According to PET-MAD-S 1.6 (machine-learned potential), orthorhombic perovskite InLaO3 (uniaxially strained by -2.25% along [100]) has an average volume per atom of 13.9 Å^3/atom. Experiment gives unstrained InLaO3 (Pnma) a volume of 13.97 Å³/atom (295 K, diffraction).
According to r²SCAN, NiPtLa (space group No. 74) has an average volume per atom of 18.2 Å^3/atom.
According to PBEsol+DMFT, Cu2Ba3O5 (space group No. 71) has a largest paramagnetic-state d-shell local moment at long times of 0.154 μB, an instantaneous d-shell moment (maximum over sites) of 0.702 μB and a quasiparticle mass enhancement 1/Z of 1.407.
According to GGA-PBEsol, Zn2PtLa (space group No. 160) (remark: without LO-TO splitting) has a highest optical phonon frequency at Γ of 208 cm^-1.
According to r²SCAN, Sn2Ge2SSe3 (space group No. 160) (uniaxially strained by +1.5% along [11-20]) has an avg. transverse strain ε_T of -0.716 %.
According to B3PW91, Hg2STe (space group No. 31) (at p = 1.5 GPa) has a calculated minimum direct band gap of 0.653 eV.
At the r²SCAN level, Ag3Ru3W2 (space group No. 38) shows a N(E) within ~0.2 eV of E_F of 0.578 states/eV per atom.
According to HSE, L12 Pt3Fe (uniaxially strained by +3% along [110]) (remark: not the ground state) has a frequency of the lowest Γ-point optical mode (negative values denote imaginary frequencies) of 96.34 cm^-1.
At the r²SCAN level, K3Na6As2P (space group Immm) (+1.5% biaxial strain in the (010) plane) shows a frequency of the lowest Γ-point optical mode (negative values denote imaginary frequencies) of 47.03 cm^-1.
At the MACE-MPA-0 (machine-learned potential) level, TiSrF6 (space group No. 166) (-1.5% (0001) biaxial strain) shows an average volume per atom of 13.6 Å^3/atom.
According to GGA-PBEsol, alpha-ZnP2 (shear strain of +1.5% between the [001] and [100] directions) (remark: without LO-TO splitting) has a highest optical phonon frequency at Γ of 475 cm^-1.
According to PET-OMAD-S (machine-learned potential), Mo2NbHf (space group No. 123) has an average volume per atom of 17.0 Å^3/atom.
At the SevenNet-l3i5 (machine-learned potential) level, InAgTi2 (space group No. 123) shows a frequency of the lowest Γ-point optical mode (negative values denote imaginary frequencies) of 82.06 cm^-1.
According to GGA-PBEsol, Ga4Pt3Y (space group No. 123) has a N(E) within ~0.2 eV of E_F of 0.459 states/eV per atom.
According to HSE, TiTaHf2N2 (space group No. 38) (remark: doubtful: it includes the strain energy of another functional's geometry) has an enthalpy of formation of -1.22 eV/atom.
According to GGA-PBEsol, Ga4As2BiP (space group I-4) (+1.6% biaxial strain in the (110) plane, other dimensions held) (remark: without LO-TO splitting) has a highest optical phonon frequency at Γ of 313 cm^-1.